DFT results

## monoclinic CoNiCu$_4$Al$_4$ (Cm, monoclinic)
DFT-PBEsol results
N(E) within ~0.2 eV of E$_F$: 0.543 states/eV per atom

## orthorhombic ordered W$_{1.5}$Mo$_{0.5}$Si (Fmm2, orthorhombic), -2% [100] uniaxial strain
DFT (r2SCAN) results
N(E) within ~0.2 eV of E$_F$: 0.577 states/eV per atom
elastic strain energy: 6.574 meV atom⁻¹
uniaxial normal stress (compression negative): -7.166 GPa

## hexagonal TiPdGe (P$\bar{6}$m2, hexagonal)
DFT (LDA) results
N(E) within ~0.2 eV of E$_F$: 0.575 states/eV per atom

## tetragonal NbIrGa$_5$ (P4/mmm, tetragonal), with the lattice vectors of ZrIrGa$_5$
mBEEF results
remark: doubtful: the cell isn't fully relaxed
N(E) within ~0.2 eV of E$_F$: 0.472 states/eV per atom

## tetragonal Hf$_5$Mn$_4$Cu (P4/mmm, tetragonal)
DFT-PBEsol results
N(E) within ~0.2 eV of E$_F$: 1.067 states/eV per atom
spin polarization around the Fermi energy: -34.29 %
maximum local spin moment: 0.868 μB
E$_{MCA}$ (positive: easy axis, negative: easy plane): -0.032 meV atom⁻¹
magnetocrystalline anisotropy energy per unit volume (positive values favor an easy axis): -0.331 MJ/m³
atomic orbital magnetic moment (most magnetic element): 0.002 μB

## tetragonal In$_4$GeS$_3$ (I4/mmm, tetragonal), at p = 2 GPa
DFT (r2SCAN) results
N(E) within ~0.2 eV of E$_F$: 0.249 states/eV per atom

## Au2In4Sn (I4mm), -2.4% uniaxial strain along [001]
DFT-PBEsol results
N(E) within ~0.2 eV of E$_F$: 0.432 states/eV per atom
elastic strain energy: 1.479 meV atom⁻¹
uniaxial normal stress (compression negative): -0.755 GPa

## tetragonal WNi$_3$ (P4/mmm, tetragonal)
DFT-PBEsol results
N(E) within ~0.2 eV of E$_F$: 1.366 states/eV per atom
⟨v$_F$⟩: 2.460 10⁵ m/s

## trigonal BaMoBiO$_6$ (P312, trigonal)
MN12-L results
N(E) within ~0.2 eV of E$_F$: 0.288 states/eV per atom

## trigonal Sn$_2$ZrS$_3$Te$_3$ (P3m1, trigonal), +0.8% [11$\bar{2}$0] uniaxial strain
DFT (LDA) results
N(E) within ~0.2 eV of E$_F$: 0.260 states/eV per atom

## HfZrGe2As2 (P4mm)
DFT (LDA) results
N(E) within ~0.2 eV of E$_F$: 0.356 states/eV per atom

## tetragonal Co$_2$B (I4/mcm, tetragonal), +1% [110] uniaxial strain
SOGGA11 results
N(E) within ~0.2 eV of E$_F$: 1.167 states/eV per atom
spin polarization around the Fermi energy: -52.17 %
maximum local spin moment: 1.037 μB
elastic strain energy: 0.706 meV atom⁻¹
uniaxial normal stress (compression negative): 2.348 GPa
measured: unstrained Co2B (tetragonal I4/mcm): ordered moment = 0.76 μB (for Co, magnetization)